GGA-PBEsol run on tetragonal Rb2GeF4Br2 in I4/mmm, (100) plane strained biaxially by +2.25% finished: calculated Eg = 3.8 eV
HSE06+D3 run on BiHBr2 in P63/mmc, on the lattice of YHBr2 finished: calculated Eg = 1.3 eV
r2SCAN+D4+SOC run on BiSBr in P21/m, -1.6% biaxial strain in the (100) plane finished: calculated Eg = 1.1 eV [lab value: unstrained BiSBr (Pnma): band gap = 1.95 eV (experimental value quoted from Springer Materials)]
HSE12+SOC run on hexagonal CaZn2Ga3 intermetallic in P6/mmm finished: calculated Eg = 0.0 eV
PBEsol+DMFT run on AlB2-type VB2 in P6/mmm, +3% uniaxial strain along [0001] finished: calculated Eg = 0.0 eV [lab value: unstrained VB2 (P6/mmm): band gap = 0 eV (a metal, no gap)]
HSE run on rhombohedral ZnGa4P4S in R3m finished: calculated Eg = 2.3 eV
DFT-LDA run on orthorhombic PtSi, (100) plane strained biaxially by -1.5% finished: calculated Eg = 0.0 eV [lab value: unstrained PtSi (B31, Pnma): band gap = 0 eV (a metal, no gap)]
r²SCAN run on monoclinic InGa2As3 (indium gallium arsenide) in C2/m finished: calculated Eg = 0.3 eV